Calculated properties

1. TiTaCr (Imma): r2SCAN a-axis length 4.855 Å, b-axis length 5.308 Å, lattice constant c 7.097 Å, crystal density 10.20 g/cm^3, nearest-neighbor distance averaged over all atoms 2.618 Å
2. RbPbBi (P63mc), +3% (11-20) biaxial strain: PET-OMAD-S (machine-learned potential) volume per atom 42.9 Å3/atom
3. ordered HfS1.2Te0.8 (P3m1): mBEEF theoretical band-gap energy 0.00 eV
4. Co2NbGe2 (P4/mbm): SevenNet-l3i5 (machine-learned potential) heat of formation -0.23 eV atom⁻¹
5. C4H4N8O2 (P21/c), under uniaxial strain of -2.4% in the [001] direction: MACE-MPA-0+D3(BJ) (machine-learned potential) volume per atom 10.9 Å3/atom [experiment: unstrained C4H4N8O2 (P21/c): volume 10.03 Å³/atom (153 K, diffraction)]
6. Ni3Cu3Ga2 (Pmmm): SOGGA11 density of states within about 0.2 eV of the Fermi energy 0.405 states/eV per atom
7. Dy2Si2O7 (C2/m): HSE12 theoretical band-gap energy 6.71 eV
8. VMoF6 (I4/mmm): PBEsol (remark: doubtful) magnetic moment 0.62 μ_B/atom